Simulation summary

* LaMn2P2 in I4/mmm, #139: revTPSS average volume per atom 16.3 A^3/atom
* Y2O2(O2) in C2/m: DFT-r2SCAN calculated smallest direct band-gap energy Eg,dir 4.60 eV
* B1 lanthanum monophosphide: DFT-r2SCAN calculated density 5.04 g/cm3, energy above the lowest-energy combination of other phases -235 meV per atom, atomisation energy per atom 5.48 eV atom⁻¹ [measured: density 5.157 g/cm³ (X-ray), cohesive energy 1050 kJ/mol (heats of formation)]
* Mo2BC in Cmcm: DFT-r2SCAN calculated energy band gap 0.00 eV [measured: band gap 0 eV (a metal, no gap)]
* Tl2BaTe2 in R-3m, #166: the RPA on the volume (on r2SCAN's orbitals) RPA equilibrium volume 38.64 A^3/atom
* As2Se2S in C2/m, #12: rev-vdW-DF2 calculated density 4.91 g/cm3, energy above the lowest-energy combination of other phases 19 meV per atom
* Ba4AsS2 (001) surface in Cmcm, #63: DFT-r2SCAN work function φ 2.51 eV
* NaSrAs in P-62m: DFT-HSE06 calculated energy band gap 1.55 eV
* MgAs2 in I4122, #98: r2SCAN+rVV10 bulk modulus K 44 GPa
* Ba3Sb2O8 in R-3m, #166: DFT-r2SCAN calculated density 5.70 g/cm3, energy above the lowest-energy combination of other phases 60 meV per atom, atomisation energy per atom 4.94 eV atom⁻¹
* BaSrSi4O4N4 in P1, #1: G0W0 with the Bethe-Salpeter equation (from r2SCAN) calculated optical energy gap from BSE on top of G0W0 6.13 eV, lowest direct exciton energy (G0W0+BSE) 6.13 eV, calculated exciton binding energy Eb accounted for in the optical band gap 0.52 eV
* CrF3 in R-3c: r2SCAN+U average volume per atom 11.6 A^3/atom
* Hg2CdS3 in Cc, #9: r2SCAN+rVV10 bulk modulus K 62 GPa
* BaSm2Te4 in Pnma, #62: DFT-HSE06 (remark: 4f levels left out) calculated smallest direct band-gap energy Eg,dir 1.34 eV, calculated band gap with SOC 1.13 eV
* Zn3MnS4 in P3m1, #156: PBEsol+DMFT at 600 K, paramagnetic largest equal-time local moment along one axis in DMFT 4.77 μ_B, largest long-lived local moment along one axis in paramagnetic DMFT 4.74 μ_B, paramagnetic DFT+DMFT gap 2.29 eV
* cubic perovskite SrVO3 (100) surface: DFT-r2SCAN E_surf 1.26 J/m2
* NaCl-type sodium hydride: the relaxation of a second structure type (r2SCAN+rVV10) calculated density-functional electronic gap in the B3 (zinc blende) structure 3.99 eV
* TaFeB in P-62m, #189: DFT-r2SCAN ΔHf -0.56 eV atom⁻¹
* VMnFe4Si2 in R-3m, transition: Curie: r2SCAN linear response, Monte Carlo TC (linear response) 426 K
* BeCdSi2P4 in I-4, #82: DFT-r2SCAN average volume per atom 18.9 A^3/atom
* InNb3O9 in P21, #4: DFT-HSE06 calculated smallest direct band-gap energy Eg,dir 4.42 eV, calculated band gap with SOC 4.29 eV
* 211 MAX phase vanadium aluminium carbide (10-10) surface: DFT-r2SCAN work function φ 4.31 eV
* BaAuO2 in C2/m, #12: DFT-HSE06 calculated energy band gap 2.83 eV
* C7H4OClF in P21/c: HSE06+D3 magnetic moment 0.00 μB per atom
* SrAg9Al2 in I41/amd, #141: DFT-HSE06 calculated energy band gap 0.00 eV
* Zn2Sn2Sb3N in C2, #5: DFT-r2SCAN average volume per atom 25.8 A^3/atom
* SrAs2O6 in P-31m: the RPA on formation and cohesion (on r2SCAN's orbitals) (remark: from grey As) formation energy E_f at the RPA level -2.059 eV atom⁻¹
* Ta4Fe4Si7 in I4/mmm, #139: r2SCAN+DMFT at 600 K with a fixed double counting magnetic-ion share of the DMFT DOS at the gap edge where that share is smaller (0 if gapless or if a wide band sets the gap) 0.00 %
* Cu3Al in Pmmn: DFT-r2SCAN ΔHf -0.20 eV atom⁻¹ [measured: Cu3Al (phase not stated): formation enthalpy -16.8 kcal/mol (298 K)]
* Zr3Cr2Ga6 in Pmmn, j: 0.85, double counting: fixed, bands: pbesol, kelvin: 600: PBEsol+DMFT at 600 K with J = 0.85 eV and a fixed double counting, paramagnetic DMFT gap in the paramagnetic phase 0.0 eV, largest long-lived local moment along one axis in paramagnetic DMFT 3.05 μ_B, largest equal-time local moment along one axis in DMFT 3.463 μ_B
* Na3BiO4 in P2/c, light: sun, lifetime: 1, gap: G0W0, bands: semilocal: G₀W₀@r2SCAN, with r2SCAN's spin-orbit correction calculated band-gap energy (Eg) in the PV cell 3.29 eV [measured: band gap 2.61 eV (monoclinic, powder)]
* Ba3Ni7B2 in R-3m: DFT-r2SCAN bulk modulus K 83 GPa